First-principles data

Q: What does HSE06+D3 give for orthorhombic Ga(NH3)F3 [Aem2, no. 39]?
A: The net moment is 0.0 μB/atom.

Task: estimate the PBEsol result for cubic PtInTe [F-43m, no. 216] (wavelength: 633, thickness: 10).
Answer: redness a* -1, yellowness b* 3, chroma C* 3, share of sunlight that a flat surface absorbs 48 %, transmittance of daylight through a film 10 nm thick 14 % and width of the hyperbolic range of photon energy 0.00 eV

Q: What does r2SCAN+rVV10 give for orthorhombic Na5O2Cl [Cmmm, no. 65]?
A: The calculated band gap is 1.7 eV.

Task: estimate the HSE06+D3 result for rhombohedral TlAsTe2 [R-3m, no. 166].
Answer: net moment 0.0 μB/atom

Q: What does DD-RSH-CAM with spin-orbit coupling give for monoclinic NaSbSe2 [Cc, no. 9]?
A: The calculated band gap is 1.2 eV.
Measurements on NaSbSe2 (Fm-3m) find a band gap of 1.3 eV (298 K, approximate).

Task: estimate the r2SCAN result for cubic Ca2HgSi [Fm-3m, no. 225].
Answer: net moment 0.0 μB/atom

Task: estimate the r2SCAN result for RaPdN2 [P2/m].
Answer: energy of formation -0.2 eV/atom

Task: estimate the r2SCAN result for ZrIn3 [Pm-3m].
Answer: phonon-limited resistivity at 300 K 21 μΩ cm

Task: estimate the r2SCAN+rVV10 result for monoclinic sodium metathioantimonite [Cc, no. 9].
Answer: volume 25 Å³/atom
In the lab, NaSbS2 (P-1) shows a volume of 23.95 Å³/atom (diffraction).

Task: estimate the r2SCAN result for Ba2CuO2F [R-3m].
Answer: calculated Kane energy of the transition across the least direct gap 0.05 eV

Task: estimate the PBEsol with the coupling to phonons result for cubic CaRhH3 [Pm-3m, no. 221].
Answer: Sommerfeld coefficient γ 2.36 mJ/(mol K²)

Task: estimate the r2SCAN result for NaPdH [P213].
Answer: calculated band gap 0.4 eV

Q: What does PBEsol give for tetragonal PrRhAs [I41md, no. 109]?
A: The mean linear thermal expansion at 300 K in the full quasi-harmonic approximation by PBEsol is 9.3 10⁻⁶/K.

Task: estimate the HSE06 result for rhombohedral antimony(III) iodide.
Answer: calculated least direct gap 2.63 eV
Experiment gives SbI3 (R-3) a band gap of 2.3 eV.

Q: What does r2SCAN with spin-orbit coupling give for cubic NaYOsH6 [F-43m, no. 216]?
A: The spin splitting at the valence edge in r2SCAN is 484 meV, the spin splitting at the conduction edge in r2SCAN is 13 meV, the Rashba coefficient of the conduction edge in r2SCAN is 0.25 eV Å, the share of the conduction edge's spins on one axis in r2SCAN is 50 % and the overall share of the conduction edge's spins on one axis in r2SCAN is 33 %.

Q: What does r2SCAN give for cubic Ca4N2S [Fd-3m, no. 227]?
A: The density is 2.43 g/cm³ and the cohesive energy is 4.33 eV/atom.

Task: estimate the r2SCAN+rVV10 result for rhombohedral ordered Ga0.5Al0.5As [R3m, no. 160].
Answer: energy of formation -0.5 eV/atom

Q: What does r2SCAN+D4 give for AlTeBr3Cl4 [R3]?
A: The energy above competing phases is 23 meV/atom.

Q: What does r2SCAN give for rhombohedral La2Hg2Cd12Zn3 [R-3m, no. 166]?
A: The volume is 22 Å³/atom.

Q: What does r2SCAN, of the electrons alone give for triclinic NbS2ICl [P-1, no. 2]?
A: The birefringence is 0.477 and the refractive index is 2.392.

Q: What does PBEsol give for rhombohedral V3CoSi4 [R3, no. 146]?
A: The volume is 12 Å³/atom.

Task: estimate the PBEsol result for tetragonal BaCu2As2 [I4/mmm, no. 139].
Answer: calculated band gap 0.0 eV

Q: What does HSE06 give for rhombohedral thallium antimony disulfide [R-3m, no. 166]?
A: The net moment is 0.0 μB/atom.

Task: estimate the HSE06 result for K2HgSe2 [Pbam].
Answer: calculated least direct gap 2.60 eV

Q: What does r2SCAN+rVV10 give for fischesserite (Ag3AuSe2)?
A: The net moment is 0.0 μB/atom.

Task: estimate the r2SCAN result for orthorhombic NaHoTi2O6 [Pmn21, no. 31].
Answer: electronic permittivity 5.50, lowest optical vibration at Γ 98 cm⁻¹, highest vibration at Γ, with the longitudinal shift 814 cm⁻¹ and mean frequency of the polar vibrations 156 cm⁻¹

Q: What does r2SCAN give for trigonal Na3AuN4 [P-3m1, no. 164] (remark: the magnetic order is undecided)?
A: The net moment is 0.1 μB/atom.

Q: What does PBE0 give for LiPS4 [C2/m]?
A: The band gap by PBE0 is 4.16 eV.

Q: What does PBEsol give for cubic La6YTh [Fm-3m, no. 225]?
A: The net moment is 0.0 μB/atom.

Task: estimate the r2SCAN+rVV10 result for KNi2As2 [I4/mmm].
Answer: density 5.21 g/cm³, cohesive energy 3.80 eV/atom and states at Fermi level 0.557 per eV per atom

Q: What does r2SCAN give for rhombohedral Li7CaGe2 [R-3m, no. 166]?
A: The highest vibration at Γ, without the longitudinal shift is 442 cm⁻¹, the lowest optical vibration is 53 cm⁻¹ and the frequency of Ca in step with its own copies is 135 cm⁻¹.

Task: estimate the isotropic Eliashberg theory in PBEsol result for orthorhombic BaRhPbBi [Cmcm, no. 63].
Answer: superconducting temperature by isotropic Eliashberg theory 0.7 K